{"formula": "N (nitrogen)", "sg": "No. 167", "case": "sheared by +2.4% between the [1-100] and [11-20] axes", "measured": "N2 (Pa-3): optical gap = 8.5 eV (film, 6 K, VUV absorption)", "xc": "HSE06+D3(BJ)", "theoretical bandgap energy [eV]": 9.37}